{"compound": "LaZn", "space_group": "Pm-3m, #221", "method": "DFT (LDA)", "volume per atom [Å³/atom]": 24.2, "observed": "volume = 26.37 Å³/atom (diffraction)"}
{"compound": "Cs₂Se₃", "space_group": "Cmc2₁, #36", "method": "DFT-PBEsol", "volume per atom [Å³/atom]": 36.0, "observed": "volume = 37.86 Å³/atom (diffraction)"}
{"compound": "In4SeS3", "space_group": "P3m1", "method": "r2SCAN+D3(BJ)", "volume per atom [Å³/atom]": 27.2}
{"compound": "Co3NiGeSi3", "space_group": "Pm", "method": "DFT-PBEsol", "volume per atom [Å³/atom]": 11.8}
{"compound": "Fe3Co2Ni", "space_group": "P4/mmm", "system": "-1.2% biaxial strain in the (001) plane", "method": "DFT-PBEsol", "volume per atom [Å³/atom]": 11.0}
{"compound": "Ga₃NSe₃", "space_group": "P-62m, #189", "system": "pressure: 3 GPa", "method": "PBE+D3(BJ)", "volume per atom [Å³/atom]": 23.5}
{"compound": "Pb2ZrTiO6", "space_group": "P4mm", "system": "-1% uniaxial strain along [001]", "method": "CHGNet 0.3.0+D3(BJ) (machine-learned potential)", "volume per atom [Å³/atom]": 13.8}
{"compound": "Hf₄CN₃", "space_group": "Pm-3m, #221", "method": "DFT-PBE", "volume per atom [Å³/atom]": 11.9}
{"compound": "γ′-Fe₃NiN", "system": "pressure: 4.5 GPa", "method": "MACE-MPA-0 (machine-learned potential)", "volume per atom [Å³/atom]": 10.3}
{"compound": "Au₅Ag₆In₃", "space_group": "P3m1, #156", "method": "DFT-PBEsol", "volume per atom [Å³/atom]": 18.0}
{"compound": "ZrMg3", "space_group": "Pm-3m", "method": "PET-OMat-S (machine-learned potential)", "volume per atom [Å³/atom]": 22.2}
{"compound": "Cd₂MgS₂Se", "space_group": "Imm2, #44", "method": "PET-OMAD-S (machine-learned potential)", "volume per atom [Å³/atom]": 25.1}
{"compound": "IrCoNiSi₆", "space_group": "I4mm, #107", "method": "TPSS", "volume per atom [Å³/atom]": 13.6}
{"compound": "Mg4CdZnO6", "space_group": "P2/m", "system": "at 8 GPa", "method": "DFT (LDA)", "remark": "doubtful: the cell isn't fully relaxed", "volume per atom [Å³/atom]": 9.5}
{"compound": "zinc-blende AlSb", "method": "MACE-MPA-0 (machine-learned potential)", "volume per atom [Å³/atom]": 29.9, "observed": "volume = 28.86 Å³/atom (diffraction)"}
{"compound": "NaAsTe₂", "space_group": "P4/mbm, #127", "system": "pressure: 4.5 GPa", "method": "DFT-PBEsol", "volume per atom [Å³/atom]": 23.1}